Simulation summary

| Crystal | Symmetry | System | experiment | Theory | Remark | Result |
|---|---|---|---|---|---|---|
| CaCuCl6 | R-3 | - | - | SevenNet-0 (machine-learned potential) | - | elastic constant C44 12.92 GPa; Poisson's ratio (Hill average) 0.355; longitudinal speed of sound in a polycrystal 3.255 km/s; transverse speed of sound in a polycrystal 1.543 km/s; elastic Debye temperature 177.3 K |
| K2TeCl4Br2 | I4/mmm | - | - | HSE | - | theoretical band gap 2.94 eV |
| butter of arsenic | R-3 | at 1.5 GPa | - | rev-vdW-DF2 | without LO-TO splitting | highest zone-center phonon 357 cm⁻¹ |
| Sn3Ge12Si | R3m | - | - | r2SCAN+rVV10 | - | volume 24.6 Å³ per atom |
| C2N2S | Cmce | on the lattice of C2N2Se | - | mTASK | - | electron effective mass 1.56 electron masses |
| LaSi2 | I41/amd | on the lattice of YSi2 | unstrained LaSi2 (I41/amd): band gap 0 eV (a metal, no gap) | HSE | - | theoretical band gap 0.00 eV |
| Cd2Hg4Se3Te3 | P3m1 | - | - | PET-OMat-S (machine-learned potential) | - | volume 33.6 Å³ per atom |
| Ta2SiC | P63/mmc | on the lattice of Zr2SiC | - | GGA-PBEsol | - | density of states within about 0.2 eV of the Fermi level 0.412 states/eV per atom |
| cadmium hafnate | R3c | R3 order with 100% unlike pairs | - | GGA-PBEsol | - | volume 12.7 Å³ per atom |
| ordered Sn0.875Si0.125 | P-4m2 | - | - | SevenNet-0 (machine-learned potential) | - | volume 34.1 Å³ per atom |
| Rh5Pt3 | I-4m2 | - | - | GGA-PBEsol | - | formation energy -0.02 eV per atom |
| ordered Mg0.4Zn0.6Se | Imm2 | - | - | GW (G₀W₀@r2SCAN) | - | theoretical smallest direct gap 3.143 eV |